First-principles data

Task: estimate the r2SCAN meta-GGA result for PrNiGe2 [Cmcm].
Answer: electron phonon coupling lambda 0.40, three lowest branches share of lambda 17 %, superconducting temperature without 4f moments 0.28 K, superconducting temperature anisotropic without 4f moments 0.39 K, superconducting temperature by McMillan's formula without 4f moments 0.32 K and superconducting temperature by Allen and Dynes formula without 4f moments 0.33 K

Q: What does r2SCAN meta-GGA give for Pd5TlAs [P4/mmm]?
A: The electron phonon coupling lambda is 0.12, the three lowest branches share of lambda is 27 %, the superconducting temperature is 0.00 K, the superconducting temperature anisotropic is 0.00 K, the Sommerfeld coefficient with phonon enhancement is 2.7 mJ/(K² mol of formula units) and the states of both spins at Fermi level is 0.15 per eV per atom.

In experiments on Nb2AlC (P63/mmc), the superconducting temperature is 0.44 K (roughly).
Q: What does r2SCAN meta-GGA give for Nb2AlC MAX phase [P63/mmc]?
A: The electron phonon coupling lambda is 0.35, the three lowest branches share of lambda is 20 %, the superconducting temperature is 0.14 K, the superconducting temperature anisotropic is 0.16 K, the superconducting temperature by McMillan's formula is 0.15 K and the superconducting temperature by Allen and Dynes formula is 0.16 K.

Q: What does r2SCAN meta-GGA give for C54 TiGe2?
A: The electron phonon coupling lambda is 0.30, the three lowest branches share of lambda is 21 %, the superconducting temperature is 0.00 K, the superconducting temperature anisotropic is 0.00 K, the Sommerfeld coefficient with phonon enhancement is 3.0 mJ/(K² mol of formula units) and the states of both spins at Fermi level is 0.32 per eV per atom.

In the lab, NaBi (P4/mmm) shows an electron–phonon coupling constant of 0.62 (tetragonal, by McMillan's formula, heat capacity with McMillan formula) and a superconducting temperature of 2.2 K (half of normal resistance lost).
Task: estimate the PBEsol with spin–orbit coupling result for NaBi [P4/mmm].
Answer: electron phonon coupling lambda 0.47, three lowest branches share of lambda 93 %, superconducting temperature 0.37 K, superconducting temperature anisotropic 0.78 K, superconducting temperature by McMillan's formula 0.41 K and superconducting temperature by Allen and Dynes formula 0.42 K

When V (Im-3m) is measured, the electron–phonon coupling constant is 0.6 (empirical, from tunnelling, Tc and specific heat) and the superconducting temperature is 5.4 K (crystalline element).
Q: What does r2SCAN meta-GGA give for bcc V?
A: The electron phonon coupling lambda is 1.75, the superconducting temperature is 25 K, the superconducting temperature anisotropic is 25 K, the superconducting temperature by McMillan's formula is 22 K, the superconducting temperature by Allen and Dynes formula is 25 K and the superconducting gap is 5.0 meV.

Task: estimate the r2SCAN meta-GGA result for W3Mo [Fm-3m].
Answer: electron phonon coupling lambda 0.29, three lowest branches share of lambda 25 %, superconducting temperature 0.00 K, superconducting temperature anisotropic 0.00 K, Sommerfeld coefficient with phonon enhancement 4.9 mJ/(K² mol of formula units) and states of both spins at Fermi level 0.41 per eV per atom

Q: What does PBEsol with spin–orbit coupling give for Ba2Bi [I4/mmm]?
A: The electron phonon coupling lambda is 0.52, the three lowest branches share of lambda is 42 %, the superconducting temperature is 0.53 K, the superconducting temperature anisotropic is 0.69 K, the superconducting temperature by McMillan's formula is 0.59 K and the superconducting temperature by Allen and Dynes formula is 0.60 K.

Experimentally, Al (Fm-3m) has an electron–phonon coupling constant of 0.4 and a superconducting temperature of 1.19 K (zero field).
Q: What does r2SCAN meta-GGA give for hcp Al [P6_3/mmc]?
A: The electron phonon coupling lambda is 0.44, the three lowest branches share of lambda is 43 %, the superconducting temperature is 0.79 K, the superconducting temperature anisotropic is 0.83 K, the superconducting temperature by McMillan's formula is 0.95 K and the superconducting temperature by Allen and Dynes formula is 0.96 K.

Task: estimate the r2SCAN meta-GGA result for Dy4Sb3 [I-43d].
Answer: electron phonon coupling lambda 0.57, three lowest branches share of lambda 14 %, superconducting temperature without 4f moments 1.4 K, superconducting temperature anisotropic without 4f moments 1.5 K, superconducting temperature by McMillan's formula without 4f moments 1.5 K and superconducting temperature by Allen and Dynes formula without 4f moments 1.5 K

Q: What does r2SCAN meta-GGA give for ScAu3 [Pmmn]?
A: The electron phonon coupling lambda is 0.29, the three lowest branches share of lambda is 24 %, the superconducting temperature is 0.00 K, the superconducting temperature anisotropic is 0.00 K, the Sommerfeld coefficient with phonon enhancement is 4.5 mJ/(K² mol of formula units) and the states of both spins at Fermi level is 0.37 per eV per atom.

Measurements on Pd4Se (P-421c) find a superconducting temperature of 0.42 K.
Q: What does r2SCAN meta-GGA give for Pd4Se [P-421c]?
A: The electron phonon coupling lambda is 0.30, the three lowest branches share of lambda is 20 %, the superconducting temperature is 0.00 K, the superconducting temperature anisotropic is 0.00 K, the Sommerfeld coefficient with phonon enhancement is 6.7 mJ/(K² mol of formula units) and the states of both spins at Fermi level is 0.44 per eV per atom.